monoclinic Nb2Mo3 [C2/m, No. 12] was studied in PET-OMat-S (machine-learned potential) (remark: without LO-TO splitting), where its highest-frequency Γ mode without LO–TO splitting equals 239 cm⁻¹.
cubic Cs2SrCaI6 [Fm-3m, No. 225] was studied in DFT-r2SCAN (remark: without LO-TO splitting), where its highest-frequency Γ mode without LO–TO splitting equals 182 cm⁻¹.
PbGaAlSe4 [P4/nbm] was studied in DFT-PBEsol (remark: without LO-TO splitting), where its highest-frequency Γ mode without LO–TO splitting equals 386 cm⁻¹.
Within DFT-r2SCAN, tetragonal LiAgGa2Te4 [I-42m, No. 121] (remark: without LO-TO splitting) is found to have a highest-frequency Γ mode without LO–TO splitting of 343 cm⁻¹.
Within DFT-PBEsol, monoclinic PbHg2S3 [Cc, No. 9] (in the CdHg2S3 lattice) (remark: doubtful: a control may not isolate what it is meant to, or may not be quite as described; without LO-TO splitting) is found to have a highest-frequency Γ mode without LO–TO splitting of 351 cm⁻¹.
tetragonal ZrTiGe [I4/mmm, No. 139] was studied in DFT-PBEsol (remark: without LO-TO splitting), where its highest-frequency Γ mode without LO–TO splitting equals 306 cm⁻¹.
Within DFT-PBEsol, monoclinic Nb4Pt [C2/m, No. 12] (remark: without LO-TO splitting) is found to have a highest-frequency Γ mode without LO–TO splitting of 232 cm⁻¹.
Within DFT-PBEsol, tetragonal HfTi2AlB [P4/mmm, No. 123] (remark: without LO-TO splitting) is found to have a highest-frequency Γ mode without LO–TO splitting of 702 cm⁻¹.
tetragonal BeCN2 [I-42d, No. 122] (pressure: 6 GPa) was studied in DFT-r2SCAN (remark: without LO-TO splitting), where its highest-frequency Γ mode without LO–TO splitting equals 2230 cm⁻¹.
monoclinic ZnHgSe2 [Cm, No. 8] (uniaxial [001] strain of +1%) was studied in DFT-PBEsol (remark: without LO-TO splitting), where its highest-frequency Γ mode without LO–TO splitting equals 206 cm⁻¹.
Within r2SCAN+rVV10, tetragonal MnNiSe2 [P-4m2, No. 115] (remark: doubtful: it relaxed to a cell whose proportions differ from the given one's by over 8%; without LO-TO splitting) is found to have a highest-frequency Γ mode without LO–TO splitting of 263 cm⁻¹.
trigonal SrLaAg2Ga2 [P-3m1, No. 164] (+2.4% uniaxial deformation along [11-20], cell otherwise fixed) was studied in DFT-HSE06 (remark: doubtful: it relaxed to a cell whose proportions differ from the given one's by over 8%; without LO-TO splitting), where its highest-frequency Γ mode without LO–TO splitting equals 150 cm⁻¹.
Within HISS, orthorhombic BiCuO4 [Cmmm, No. 65] (biaxial ε∥ = -1%, (001) plane) (remark: doubtful: it relaxed to a cell whose proportions differ from the given one's by over 8%; without LO-TO splitting) is found to have a highest-frequency Γ mode without LO–TO splitting of 795 cm⁻¹.
Within r2SCAN+D4, rhombohedral GaN [R3m, No. 160] (remark: without LO-TO splitting) is found to have a highest-frequency Γ mode without LO–TO splitting of 732 cm⁻¹. Experiment gives GaN (F-43m) a highest zone-centre phonon of 552 cm⁻¹.
Within DFT-r2SCAN, TiPt6Pd [P4/mmm] (+2% biaxial strain in the (001) plane, other dimensions held) (remark: without LO-TO splitting) is found to have a highest-frequency Γ mode without LO–TO splitting of 175 cm⁻¹.
tetragonal MgBe2ZnSe4 [P-42m, No. 111] was studied in DFT-PBEsol (remark: without LO-TO splitting), where its highest-frequency Γ mode without LO–TO splitting equals 510 cm⁻¹.